According to PBE, MgCdSTe (space group No. 156) (+2% biaxial strain in the (0001) plane) has a strain perpendicular to the (0001) plane of -1.611 %.

At the LDA level, K3SbNb2O9 (space group P4/mmm) (remark: doubtful: it includes the strain energy of another functional's geometry) shows an E_form of -2.55 eV atom⁻¹.

According to PBE, cubic Li3Bi has a bulk modulus of 28 GPa.

According to MACE-MPA-0 (machine-learned potential), Pt3Pd3Sb2 (space group No. 119) (remark: without LO-TO splitting) has an ω_max(Γ) of 165 cm⁻¹.

According to PBE, PbHfO2S (space group No. 123) (at 5 GPa) has a computed Eg^dir of 1.507 eV.

At the HSE06@PBE level, ZrSnSe4 (space group No. 82) (+4.5% biaxial strain in the (110) plane, other dimensions held) shows a computed band-gap energy of 1.71 eV.

According to LDA+U, Sb2TiFeO6 (space group No. 25) (remark: not the ground state) has an average DOS within approximately ±0.2 eV of the Fermi level of 0.018 states/eV per atom and a largest local magnetic moment (spin contribution) of 3.525 μB.

According to r2SCAN, ordered Ge0.5Si0.5O2 (space group No. 4) has a computed Eg^dir of 4.962 eV.

At the PBE+D3(BJ) level, ordered W0.75Mo0.25Se2 (space group No. 25) (+2.4% uniaxial strain along [010]) shows a maximum first-shell W–neighbour separation r_max of 2.536 Å and a strain averaged over the two transverse directions of -0.104 %.

At the PBE+D3(BJ) level, HfPtS2Se2 (space group No. 156) shows an E_form of -1.01 eV atom⁻¹.

According to LDA, PbSnI4 (space group No. 166) has an electron effective mass of 0.30 m0.

At the PBE level, Ag3Cu3Sn2 (space group No. 6) (+2% uniaxial strain along [001], other dimensions held) shows an average DOS within approximately ±0.2 eV of the Fermi level of 0.264 states/eV per atom, a strain energy of 2.288 meV/atom and a stress along the uniaxial loading direction (positive for tension) of 1.973 GPa.

At the rev-vdW-DF2 level, ordered SnSe0.25Te1.75 (space group No. 156) shows an E_form of -0.07 eV atom⁻¹.

Measurements on Rb2S (Fm-3m) at ambient pressure find a volume of 37.31 Å³/atom (diffraction). At the PBE level, cubic Rb2S (at 1.5 GPa) shows a cell volume per atom of 37.0 A^3/atom.

At the HSE06@PBE level, LaB2O4Cl (space group No. 2) shows a computed band-gap energy of 7.40 eV.

At the PBEsol level, AuCuAl2 (space group No. 164) shows a cell volume per atom of 16.5 A^3/atom.